{"compound": "Fe6Ga2B", "space_group": "P31m", "system": "Ge_Ga center, 1 out of 6", "method": "r2SCAN", "density of states within about 0.4 eV of the Fermi level [states/eV per atom]": 0.493, "spin polarisation near the Fermi level [%]": -59.31, "net spin moment of the cell [μB]": 44.45, "largest spin moment on one atom [μB]": 2.724}
{"compound": "Al4Ta2C5", "space_group": "C2/m", "system": "neutral V_Al center (4-fold site), calculated in a cell of 33 atoms", "method": "r2SCAN", "density of states within about 0.4 eV of the Fermi level [states/eV per atom]": 0.281}
{"compound": "GaAl4P2As3", "space_group": "R3m", "system": "(11-20) surface, 5.9 Å film", "method": "HSE06", "theoretical smallest direct gap [eV]": 1.003}
{"compound": "rutile magnesium fluoride", "space_group": "P42/mnm", "system": "(110) facet, thickness t = 13.1 Å", "method": "r2SCAN+D4", "surface energy [J/m²]": 0.85}
{"compound": "TaCo2Al5", "space_group": "I4/mmm", "system": "(100) facet, thickness t = 9.7 Å", "method": "r2SCAN+rVV10", "net magnetic moment [μB per atom]": 0.14}
{"compound": "Hg3STe2", "space_group": "Imm2", "system": "(100) facet, thickness t = 6.7 Å", "method": "LDA", "ionization potential [eV]": 5.19}
{"compound": "Ti2Rh3", "system": "(001)-cut slab, ≈8 Å thick, Rh → Ir substitution at the outermost Rh sites", "method": "PBEsol", "mean distance to the nearest neighbour [Å]": 2.557, "height between the outermost atoms [Å]": 5.673, "distance from a replaced site to the nearest atom of the rest of the film [Å]": 2.515}
{"compound": "Cu2CrGaO4", "space_group": "C2/m", "method": "HSE06", "theoretical widest gap near the Fermi level [eV]": 2.911, "theoretical gap between filled and empty levels [eV]": 2.911, "largest spin moment on one atom [μB]": 2.610, "experiment": "CuGa0.5Cr0.5O2 (alloy, rhombohedral delafossite, R-3m): optical gap 3.13 eV (film, 300 K, UV-Vis transmittance)"}
{"compound": "NaPoSe2", "space_group": "I41/amd", "system": "(110) facet, thickness t = 8.4 Å", "method": "r2SCAN", "surface energy [J/m²]": 0.32}
{"compound": "SrSn4", "space_group": "Cmcm", "system": "(110) facet, thickness t = 4.6 Å", "method": "r2SCAN", "density of states within about 0.2 eV of the Fermi level [states/eV per atom]": 0.347}
{"compound": "β-Sr2SiO4", "space_group": "P21/c", "method": "r2SCAN", "formation energy [eV per atom]": -3.30, "experiment": "formation enthalpy -2329 kJ/mol (monoclinic)"}
{"compound": "scheelite-type lutetium orthovanadate", "method": "HSE06", "theoretical smallest direct gap [eV]": 4.331, "experiment": "LuVO4 (I41/amd): band gap 3.76 eV (optical absorption)"}